Computed values

Within optB86b-vdW, InTe (C2/m, #12) is found to have a calculated min. direct gap of 0.660 eV. In experiments on InTe (tetragonal TlSe-type, I4/mcm), the band gap is 0.4 eV (77 K, scanning tunnelling spectroscopy). Sr2HfS4 (I4/mmm, #139) (constrained to the Ba2HfS4 lattice) was studied in HSE06, where its calculated min. direct gap equals 1.536 eV. Within LDA, ZrTe2S6 (C2/m, #12) (-3% (001) biaxial strain, out-of-plane dimension fixed) is found to have a calculated min. direct gap of 0.764 eV. Within PBEsol, Ba4Hf3TiO12 (Amm2, #38) is found to have a calculated min. direct gap of 3.120 eV. Within PBEsol, ScAl5N6 (P3m1) (+3% biaxial strain in the (0001) plane) is found to have a calculated min. direct gap of 3.137 eV. Within MS0, Sr2AuAs (Fm-3m, #225) is found to have a calculated min. direct gap of 0.990 eV. KIrS2 (R3m, #160) (+3% uniaxial strain parallel to [0001]) was studied in GW (G0W0 from HSE06), where its calculated min. direct gap equals 2.563 eV. Within r²SCAN0, GaAl3Sb4 (Amm2, #38) is found to have a calculated min. direct gap of 1.956 eV. Within HSE06, Ba2H3Cl (P-3m1, #164) is found to have a calculated min. direct gap of 3.492 eV. Within r²SCAN, CuBS2 (I-42d) (+3% biaxial strain in the (110) plane, other dimensions held) is found to have a calculated min. direct gap of 2.082 eV. Measurements on unstrained CuBS2 (I-42d) find a band gap of 3.61 eV (powder, UV-Vis diffuse reflectance). Within HSE06, InGa3N4 (P-4m2, #115) (+2.25% uniaxial strain parallel to [100]) is found to have a calculated min. direct gap of 1.950 eV. Experimentally, In0.25Ga0.75N (alloy, wurtzite, P63mc) has a band gap of 2.71 eV (film, spectroscopic ellipsometry). Within LDA, Ge2As2S5 (P-3m1, #164) is found to have a calculated min. direct gap of 0.583 eV. SiSSe (Ima2) (at 4 GPa) was studied in DD-r²SCANH, where its calculated min. direct gap equals 3.926 eV. Within HSE06, LiCa2AsO (P4/mmm, #123) is found to have a calculated min. direct gap of 1.131 eV. BaTiN2 (P4/nmm) was studied in HSE06, where its calculated min. direct gap equals 1.974 eV. Al4NP2As (Cm, #8) (constrained to the Ga4NP2As lattice) was studied in HSE06, where its calculated min. direct gap equals 1.073 eV. Within HSE06, wurtzite ZnTe is found to have a calculated min. direct gap of 2.269 eV. Measurements on ZnTe (P63mc) find a band gap of 2.3 eV (nanostructure, micro-photoluminescence of single nanowires at room temperature). Within HSE06, InAl2P2As (I-4m2, #119) is found to have a calculated min. direct gap of 2.508 eV. Within optB88-vdW, Sr4N2HBr (R-3m, #166) is found to have a calculated min. direct gap of 2.013 eV. InScGe2O7 (C2, #5) was studied in SCAN, where its calculated min. direct gap equals 3.564 eV. AgZnCl3 (Cmc21, #36) was studied in vdW-DF2, where its calculated min. direct gap equals 2.069 eV. Cd6SnO8 (Fm-3m, #225) was studied in LC-ωPBE, where its calculated min. direct gap equals 6.619 eV. wurtzite BeTe (under an applied pressure of 1 GPa) was studied in HSE06, where its calculated min. direct gap equals 3.609 eV. When BeTe (zinc blende, F-43m) at ambient pressure is measured, the smallest direct gap is 4.1 eV (300 K, optical reflection). RbKCd2Sb2 (P-3m1, #164) was studied in r²SCAN, where its calculated min. direct gap equals 0.473 eV. TiPt2S3Se3 (P3m1, #156) (-4.5% (0001) biaxial strain, out-of-plane dimension fixed) was studied in HSE06+D3(BJ) (remark: doubtful), where its calculated min. direct gap equals 0.850 eV. Within r²SCANh, YMoN3 (Pmc21) is found to have a calculated min. direct gap of 2.557 eV. Within vdW-DF-C09, Sc2AlN3 (I4/mmm, #139) (+1.5% uniaxial strain parallel to [001]) is found to have a calculated min. direct gap of 0.336 eV. Within HSE06, ScInN2 (P4/nmm, #129) is found to have a calculated min. direct gap of 1.692 eV. Ga3AlP4 (R3m) (-2.4% uniaxial strain along [0001], other dimensions held) was studied in HSE06, where its calculated min. direct gap equals 2.410 eV. SrCuBiSe3 (P21/m, #11) was studied in WC, where its calculated min. direct gap equals 0.572 eV. Cs2TaOBrF4 (I4mm, #107) was studied in HSE06, where its calculated min. direct gap equals 5.404 eV. Within AM05, CdSe (R3m, #160) (-3% axial strain along [1-100] at fixed cross-section) is found to have a calculated min. direct gap of 0.548 eV. When unstrained CdSe (P63mc) is measured, the band gap is 1.7 eV (300 K).